First-principles data

tetragonal InGaN2 in No. 115 was studied in revPBE, where its lowest zone-center optical phonon frequency (negative if imaginary) equals 133.2 cm^-1.

When unstrained PtS (P42/mmc) is measured, the density is 10.04 g/cm³ (300 K). When unstrained PtS (cooperite, P42/mmc) is measured, a = 3.47, c = 6.11 Å (298 K, X-ray diffraction). tetragonal PtS in No. 131 ((001)-plane biaxial strain: -4.5%) was studied in r2SCAN, where its a equals 3.339 Å, its unit cell dimension c equals 6.344 Å, its density equals 10.66 g/cm³, its mean nearest-neighbour (NN) spacing equals 2.303 Å, its shortest S–X distance (X in the first shell) equals 2.303 Å and its longest S bond length in the first coordination shell equals 2.303 Å.

Within PET-OMat-S (machine-learned potential), hexagonal NaCu2 in No. 191 is found to have a Hill shear modulus of 16.54 GPa, a Hill-averaged Young's modulus of 42.39 GPa, a single-crystal elastic constant C11 of 87.81 GPa, a single-crystal elastic constant C12 of 49.56 GPa, a single-crystal elastic constant C13 of 25.50 GPa and a single-crystal elastic constant C33 of 20.97 GPa.

Within revPBE, trigonal SnSi3 in No. 156 is found to have an average DOS within approximately ±0.2 eV of the Fermi level of 0.076 states/eV per atom.

trigonal YScInN3 in No. 156 was studied in LDA, where its CBM effective mass equals 0.45 m_e.

Experimentally, HfB2 (P6/mmm) has a resistivity of 10 μΩ cm. AlB2-type HfB2 was studied in r2SCAN, where its resistivity ρ at 300 K equals 5 μΩ·cm.

3R-CuAlO2 ((0001)-plane biaxial strain: -0.5%) was studied in rigid-ion Morse (force field), where its strain energy per atom equals 0.610 meV per atom and its mean biaxial stress (tension positive) equals -2.000 GPa.

In the lab, unstrained Li2O (Fm-3m) shows a band gap of 8.0 eV. Within GW (G0W0 from PBE), antifluorite Li2O (sheared by +0.75% between the [001] and [110] axes) is found to have a theoretical bandgap of 7.3 eV.

Experimentally, unstrained ZnO (P63mc) has a thermal conductivity of 60 W/(m K) (ceramic, 298 K, 0.5% porosity) and a thermal conductivity of 54 W/(m K) (single crystal, along c, 300 K). Experimentally, unstrained ZnO (wurtzite, P63mc) has a thermal conductivity of 60 W/(m K) (in the basal plane). Within PBEsol, ZnO in F-43m (+3% biaxial strain in the (111) plane) is found to have a lowest zone-center optical phonon frequency (negative if imaginary) of 352.8 cm^-1, a mean phonon thermal conductivity κph at a temperature of 300 K of 46.51 W/(m·K), an in-plane (⊥ c) lattice thermal conductivity at 300 K of 48.10 W/(m·K), a c-axis κ_lat at 300 K of 43.33 W/(m·K) and an isotropic average of the lattice thermal conductivity tensor at 300 K in the absence of isotopic disorder of 50.57 W/(m·K).

Measurements on unstrained Mg2Si (cubic, Fm-3m) find a band gap of 0.77 eV. cubic Mg2Si in No. 225 (uniaxial [110] strain of -2.25%, laterally clamped) was studied in HSE06 (remark: doubtful: the step to a band edge, which was taken from another method's bands, may not hold here), where its theoretical bandgap equals 0.5 eV.

Within PET-OMAD-S (machine-learned potential), rhombohedral AlScIn2N4 in No. 166 is found to have a bulk modulus B0 of 200 GPa.

fluorite-type PtGa2 in No. 225 was studied in revPBE, where its bulk modulus B0 equals 102 GPa.